Simulation summary

MgZnCdO3 (Cm) by PBEsol → theoretical VBM–CBM gap 0.76 eV
SrMg<sub>2</sub>CO, (11-20) surface slab, slab thickness of about 8 Å, indexed in the ordered cell, Sr atoms nearest the surface replaced with Pb by HSE06 → theoretical VBM–CBM gap 1.12 eV
CdMgSSe (R3m), (11-20) surface, 4.2 Å film by HSE06@PBE → theoretical VBM–CBM gap 3.50 eV
(110)-oriented RuAl<sub>2</sub> surface (I4/mmm, #139), 8.9 Å thick film by LDA → theoretical VBM–CBM gap 0.00 eV [lab value: bulk RuAl2 (Fddd): band gap 0.3 eV (polycrystal, 95% dense, Arrhenius fit of resistivity above 500 K)]
(11-20)-oriented ferroelectric lithium tantalate surface (R3c, #161), 10.4 Å thick film by PBE → theoretical VBM–CBM gap 3.45 eV [lab value: bulk LiTaO3 (R3c): band gap 4.8 eV (powder, UV-vis diffuse reflectance)]
In4GaAs5 (R3m), (11-20) surface, 4.2 Å film by WC → theoretical VBM–CBM gap 1.63 eV [lab value: In0.8Ga0.2As (alloy, zinc blende, F-43m): band gap 0.51 eV (film, 300 K, photoluminescence)]
(100)-oriented Al<sub>3</sub>P<sub>2</sub>As surface (Pmn2<sub>1</sub>, #31), 9.9 Å thick film by HSE06@PBE → theoretical VBM–CBM gap 1.69 eV
(10-10)-oriented hexagonal zinc telluride surface (P6<sub>3</sub>mc, #186), 14.8 Å thick film by PBEsol → theoretical VBM–CBM gap 1.59 eV [lab value: ZnTe (P63mc): band gap 2.3 eV (nanostructure, micro-photoluminescence of single nanowires at room temperature)]
Sr2ZrTiO6 (I4/m), (100) surface, 11.2 Å film by B3LYP → theoretical VBM–CBM gap 4.90 eV
scheelite-type HfSiO4 (I41/a) by PBE0 → theoretical VBM–CBM gap 7.56 eV [lab value: HfSiO4 (amorphous): band gap 6.0 eV]
(010)-oriented ZrWGe<sub>2</sub>Si<sub>2</sub> surface (Amm2, #38), 4.8 Å thick film by r2SCAN+D3(BJ) → theoretical VBM–CBM gap 0.00 eV
(11-20)-oriented Cd<sub>3</sub>S<sub>2</sub>Se surface (P3m1, #156), 4.3 Å thick film by PBEsol → theoretical VBM–CBM gap 2.19 eV
(10-10)-oriented hexagonal indium nitride surface, 12.3 Å thick film by HSE06 → theoretical VBM–CBM gap 0.88 eV [lab value: bulk InN (wurtzite, P63mc): band gap 0.7 eV (298 K, approximate)]
(11-20)-oriented PdCoOSe surface (R3m, #160), 7.9 Å thick film by LDA → theoretical VBM–CBM gap 0.00 eV
InCl (Cmcm), (001) surface, 6.7 Å film by HSE06@PBE → theoretical VBM–CBM gap 2.70 eV
zinc-blende BP (F-43m), (110) surface, 11.2 Å film by AM05 → theoretical VBM–CBM gap 0.15 eV [lab value: bulk BP (zinc blende, F-43m): band gap 2.0 eV]